Calculations on rock-salt CdS with DFT (PBEsol) yield a volume of 19.6 Å³/atom. Measurements on CdS (F-43m) find a volume of 24.81 Å³/atom (diffraction).

With HSEsol, we obtain for O3-NaScO2 (space group R-3m) a calculated minimum direct band gap of 6.558 eV.

Calculations on VNi<sub>2</sub> (space group Immm, orthorhombic) (in the unit cell of VPt<sub>2</sub>) with WC yield a calculated bandgap energy of 0.00 eV.

Calculations on Ag<sub>3</sub>Sn (space group P-3m1, trigonal) with DFT (PBEsol) yield a volume of 18.8 Å³/atom. Experimentally, Ag3Sn (Pmmn) has a volume of 18.49 Å³/atom (diffraction).

With PET-OMAD-S (machine-learned potential), we obtain for BeZnS<sub>2</sub> (space group P3m1, trigonal) a shear modulus (VRH average) of 45.81 GPa, a Young's modulus (Voigt–Reuss–Hill average) of 116.4 GPa, a second-order elastic constant C<sub>11</sub> of 143.4 GPa, a second-order elastic constant C<sub>12</sub> of 57.90 GPa, a second-order elastic constant C<sub>13</sub> of 42.88 GPa and a second-order elastic constant C<sub>33</sub> of 188.9 GPa.

With DFT (PBE), we obtain for NbC<sub>2</sub> (space group P6/mmm, hexagonal) a density of states within about 0.2 eV of the Fermi energy of 0.457 states/eV per atom and an average electron speed at the Fermi level of 8.146 10⁵ m/s.

With PET-OMat-S (machine-learned potential), we obtain for ordered W<sub>0.5</sub>Mo<sub>0.5</sub>Ge<sub>2</sub> (space group P4/mmm, tetragonal) a volume of 15.4 Å³/atom.

With revTPSS, we obtain for NaTiS<sub>2</sub> (space group R-3m, rhombohedral) a density of states within about 0.2 eV of the Fermi energy of 0.615 states/eV per atom and an average electron speed at the Fermi level of 3.132 10⁵ m/s.

With PBE0@PBE, we obtain for 2H-SnS<sub>2</sub> (space group P-3m1, trigonal) ((0001) in-plane biaxial strain of +1%) a calculated minimum direct band gap of 2.961 eV. Experimentally, unstrained SnS2 (CdI2 type (C6), P-3m1) has a smallest direct gap of 2.88 eV (direct transition, optical absorption).

With DFT (PBEsol), we obtain for KTaO3 (space group Pm-3m) (at 6 GPa) a shear modulus (VRH average) of 136.7 GPa, a Young's modulus (Voigt–Reuss–Hill average) of 342.3 GPa, a second-order elastic constant C<sub>11</sub> of 511.9 GPa, a second-order elastic constant C<sub>12</sub> of 89.61 GPa and a second-order elastic constant C<sub>44</sub> of 101.4 GPa. Experiment gives KTaO3 (Pm-3m) at ambient pressure a shear modulus of 124 GPa, a Young's modulus of 316 GPa and a C44 of 107.1 GPa. Experiment gives KTaO3 (cubic perovskite, Pm-3m) at ambient pressure a C11 of 434.4 GPa (single crystal, Brillouin scattering). Experiment gives KTaO3 (cubic, Pm-3m) at ambient pressure a C12 of 103 GPa (single crystal, 298 K).

With DFT (PBEsol), we obtain for Cs<sub>2</sub>SiF<sub>6</sub> (space group Fm-3m, cubic) (remark: without LO-TO splitting) a highest optical phonon frequency at Γ of 710 cm-1. Experimentally, it has a highest zone-centre phonon of 723 cm⁻¹ (powder, infrared absorption in Nujol mull).

With RPBE, we obtain for Nb<sub>2</sub>W<sub>2</sub>CN (space group P4mm, tetragonal) a ΔE<sub>f</sub> of -0.49 eV per atom.

Calculations on cubic CdTe with r2SCANh yield a calculated bandgap energy of 1.74 eV. In the lab, it shows a band gap of 1.44 eV (298 K).

With PET-OMAD-S (machine-learned potential), we obtain for B1 ZrN (under an applied pressure of 2.5 GPa) a volume of 11.7 Å³/atom. As measured, ZrN (Fm-3m) at ambient pressure has a volume of 11.99 Å³/atom (diffraction).

With DFT-LDA, we obtain for body-centered cubic Nb ((001) in-plane biaxial strain of -0.75%) a volume of 17.1 Å³/atom. As measured, unstrained Nb (Im-3m) has a volume of 17.98 Å³/atom (diffraction).

Calculations on ordered In<sub>0.75</sub>Ga<sub>0.25</sub>P (space group P-43m, cubic) with HSE06@PBE yield a calculated bandgap energy of 1.56 eV. As measured, In0.75Ga0.25P (P63mc) has a band gap of 1.6 eV (nanostructure, 10 K, photoluminescence assigned to band-to-band emission).